compound & symmetry & system & functional & remark & result & observed \\
\hline
tetragonal H$_4$NBr & - & - & DFT-LDA & - & volume 9.9 Å³/atom & volume = 11.70 Å³/atom (diffraction) \\
(11-20) trigonal ordered MgSe$_{0.5}$Te$_{0.5}$ surface & P3m1 & film thickness 11.0 Å & r2SCAN meta-GGA & - & electron affinity 3.04 eV & - \\
orthorhombic In$_4$GaAlAs$_6$ & C222 & $\mathrm{Cd_{In}}$ center (site 1 of 2), 1 out of 8 & HSE06 hybrid DFT & doubtful: it includes the strain energy of another functional's geometry & substitution energy 1.15 eV & - \\
PdSn4 & P4/nbm & (101) surface, 8.5 Å film & DFT (PBEsol) & - & work function 4.23 eV & - \\
cubic UAuCu$_4$ & F-43m & - & r2SCAN meta-GGA & not the ground state; doubtful: the cells may be in different spin or electronic states, so their differences needn't come from the stated change & density of states within about 0.4 eV of the Fermi level 1.459 states/eV per atom; spin polarisation near the Fermi level 74.88 %; largest spin moment on one atom 1.775 μB & - \\
tetragonal Ca$_5$RhPd$_4$ & P4/mmm & - & SevenNet-0 (machine-learned potential) & - & volume 21.7 Å³/atom & - \\
rock-salt InP & Fm-3m & Cl substituting for P, 1 in 16 & r2SCAN meta-GGA & - & substitution energy -2.30 eV & - \\
orthorhombic La$_4$GeTe$_3$ & Cmmm & $\mathrm{Al_{Ge}}$ center, 1 out of 4 & PET-OMAD-S (machine-learned potential) & - & substitution energy 1.38 eV & - \\
hexagonal Nb$_2$CrFe$_3$ & P6$_3$/mmc & $\mathrm{Sc_{Nb}}$ center, 1 out of 12 & SevenNet-0 (machine-learned potential) & - & substitution energy -0.36 eV & - \\
(11-20) hexagonal KLiS surface & P6$_3$/mmc & film thickness 6.2 Å & BEEF-vdW & - & surface energy 0.53 J/m2 & - \\
tetragonal CaMg$_2$Au$_2$ & I4/mmm & $\mathrm{Cd_{Mg}}$ center, 1 out of 10 & r2SCAN-L & - & density of states within about 0.4 eV of the Fermi level 0.438 states/eV per atom & - \\
(11-20) rhombohedral Na$_4$AgCl$_5$ surface & R-3m & film thickness 7.9 Å & DFT (PBEsol) & - & ionization potential 5.43 eV & - \\